Measurements on Li2SiO3 (Cmc21) find a volume of 9.83 Å³/atom (298 K, diffraction). With HSE06, we obtain for Li2SiO3 [Cmc2_1, orthorhombic] an atomic volume of 10 Å³/atom.

Experiment gives TiN (Fm-3m) a volume of 9.51 Å³/atom (diffraction). With r²SCAN, we obtain for TiN [P6_3/mmc, hexagonal] an atomic volume of 9 Å³/atom.

When CuSbS2 (Pnma) is measured, the volume is 20.69 Å³/atom (diffraction). Calculations on chalcostibite CuSbS2 with r2SCAN+D4 yield an atomic volume of 21 Å³/atom.

With r²SCAN, we obtain for ScBeSi [P4/nmm, tetragonal] an atomic volume of 15 Å³/atom.

Measurements on RhTe2 (Pa-3) find a volume of 22.27 Å³/atom (diffraction). With r2SCAN+rVV10, we obtain for pyrite-type RhTe2 an atomic volume of 23 Å³/atom.

With r²SCAN, we obtain for scheelite-type BaWO4 [I41/a] an atomic volume of 17 Å³/atom.

With r²SCAN, we obtain for Ru2AlB2 [Cmmm] an atomic volume of 11 Å³/atom.

With r²SCAN, we obtain for CaCuH [R-3m, rhombohedral] an atomic volume of 16 Å³/atom.

Calculations on Li4(O2)F3 [R-3m, rhombohedral] with GGA-PBEsol yield an atomic volume of 8 Å³/atom.

With r2SCAN+rVV10, we obtain for LiPaP2 [I4_1/amd, tetragonal] an atomic volume of 22 Å³/atom.

When SrZnSb2 (Pnma) is measured, the volume is 28.08 Å³/atom (diffraction). With r2SCAN+rVV10, we obtain for SrZnSb2 [I4/mmm] an atomic volume of 27 Å³/atom.

With r2SCAN+rVV10, we obtain for NaY3Bi2Te2 [R-3m] an atomic volume of 31 Å³/atom.

Calculations on NaF3 [R-3m, rhombohedral] with r²SCAN yield an atomic volume of 15 Å³/atom.

Calculations on Cs6CdC48 [P2/m, monoclinic] with GGA-PBEsol yield an atomic volume of 14 Å³/atom.

Calculations on Ca4Ir7As6 [Im-3m, cubic] with r²SCAN yield an atomic volume of 17 Å³/atom.

With r²SCAN, we obtain for LuZn12 [I4/mmm, tetragonal] an atomic volume of 15 Å³/atom.

When CrSi2 (P6422) is measured, the volume is 12.02 Å³/atom (diffraction). Calculations on CrSi2 [I4/mmm, tetragonal] with r²SCAN yield an atomic volume of 12 Å³/atom.

With r2SCAN+rVV10, we obtain for SrOsB [P4/nmm] an atomic volume of 24 Å³/atom.

Calculations on Lu2ZrO4I2 [I4/mmm, tetragonal] with rev-vdW-DF2 yield an atomic volume of 18 Å³/atom.

With r2SCAN+rVV10, we obtain for Pb2SnBr6 [I4/mmm, tetragonal] an atomic volume of 32 Å³/atom.

Calculations on TiSiAs [P4/nmm, tetragonal] with r²SCAN yield an atomic volume of 16 Å³/atom.

Calculations on Mg3Pt2Hg [P4/mmm] with r²SCAN yield an atomic volume of 17 Å³/atom.

With r²SCAN, we obtain for scheelite-type LiLuF4 an atomic volume of 11 Å³/atom.

With r²SCAN, we obtain for Hg3Ge3Si5O17 [C2, monoclinic] an atomic volume of 16 Å³/atom.